First-principles data

formula & space group & system & theory & remark & result & experimental value \\
\hline
manganese phosphorus triselenide & R$\bar{3}$ & structure relaxed with r2SCAN+rVV10 & r2SCANh & - & computed direct gap E$_{g}$^dir 2.40 eV & band gap = 2.27 eV (rhombohedral van der Waals layered, optical absorption) \\
HfAg & P4/nmm & - & LAK & - & enthalpy of formation 0.01 eV/atom & - \\
U3Si & I4/mcm & - & SCAN & - & cell length a 5.890 Å; length of lattice vector c 8.341 Å & a = 6.029, c = 8.697 Å (U3Si type, body-centered tetragonal) \\
zincblende aluminum nitride & - & - & r2SCAN & - & atomic volume 10.4 Å3/atom & AlN (P63mc): volume = 10.43 Å³/atom (diffraction) \\
thulium orthoferrite & Pnma & - & RPBE & - & enthalpy of formation -2.29 eV/atom & - \\
Ag$_{2}$In$_{2}$GeSe$_{6}$ & Cc & - & PBE & - & atomic volume 27.8 Å3/atom & volume = 25.76 Å³/atom (diffraction) \\
Sr$_{2}$ZnSn$_{2}$OS$_{6}$ & P$\bar{4}$2$_{1}$m & - & optB86b-vdW & - & cell length a 9.668 Å; length of lattice vector c 6.327 Å & a = 9.664, c = 6.33 Å (tetragonal) \\
NaYbS$_{2}$ & R$\bar{3}$m & - & optB86b-vdW & - & cell length a 3.921 Å; length of lattice vector c 19.677 Å & a = 3.901, c = 19.736 Å (293 K, diffraction) \\
L12-ordered Fe$_{3}$Pt & - & - & r2SCAN0 & - & atomic volume 13.4 Å3/atom & volume = 14.49 Å³/atom (diffraction) \\
potassium tetracyanocadmate & Fd$\bar{3}$m & - & r2SCAN0 & - & isotropic shear modulus 3.24 GPa; isotropic modulus of elasticity E 9.13 GPa; orientation-averaged Poisson's ratio 0.410; elastic modulus C$_{11}$ 22.4 GPa; elastic modulus C$_{12}$ 14.2 GPa; elastic modulus C$_{13}$ 14.2 GPa & - \\
fayalite (iron orthosilicate) & - & - & HSE06+D3 & D3 may have made this false & computed band gap E$_{g}$ 3.06 eV & - \\
perovskite YTiO$_{3}$ & Pnma & - & PBE0 & - & computed direct gap E$_{g}$^dir 2.98 eV & band gap = 1.0 eV (orthorhombic perovskite, Mott gap) \\
Li2In2GeS6 & Cc & - & revPBE+D3 & - & enthalpy of formation -0.82 eV/atom & - \\
Cs$_{3}$Bi$_{2}$I$_{6}$Cl$_{3}$ & P$\bar{3}$m1 & - & r2SCAN-L & - & enthalpy of formation -1.27 eV/atom & - \\
tantalum trichloride & C2/m & - & r2SCAN-L & - & magnetization M 0.00 Bohr magnetons per atom & - \\
spherocobaltite (cobalt carbonate) & - & - & BEEF-vdW, with its ensemble's spread & - & enthalpy of formation -1.13 eV/atom & formation enthalpy = -716 kJ/mol (hexagonal) \\
TlAsSe₂ & P2₁/c & geometry optimized at the r²SCAN+rVV10 level & HSE06 with spin-orbit coupling & - & computed direct gap E$_{g}$^dir 1.41 eV & - \\
rubidium chlorate & R3m & - & r2SCAN0 & - & cell length a 6.067 Å; length of lattice vector c 8.073 Å & a = 6.089, c = 8.174 Å (298 K, X-ray powder diffraction) \\
EuO & Fm-3m & - & LDA & - & atomic volume 14.7 Å3/atom & volume = 17.01 Å³/atom (diffraction) \\
CuSiO3·H2O & R-3 & - & revPBE & - & enthalpy of formation -1.40 eV/atom & formation enthalpy = -324.8 kcal/mol for CuSiO3(H2O), or -1.761 eV/atom (dioptase) \\
Tl$_{2}$BiP$_{2}$S$_{7}$ & C2/c & - & r2SCAN-L & - & computed direct gap E$_{g}$^dir 2.30 eV & - \\
Heusler Ni2MnSn & Fm-3m & - & optB86b-vdW & - & cell length a 6.008 Å & a = 6.05 Å (L2_1 Heusler, 300 K, powder XRD) \\
beta-germanium nitride & P6$_{3}$/m & - & r2SCAN & - & cell length a 8.044 Å; length of lattice vector c 3.080 Å & a = 8.032, c = 3.078 Å (β) \\
cubic silicon diphosphide & - & - & revTPSS & - & atomic volume 15.3 Å3/atom & volume = 15.28 Å³/atom (diffraction) \\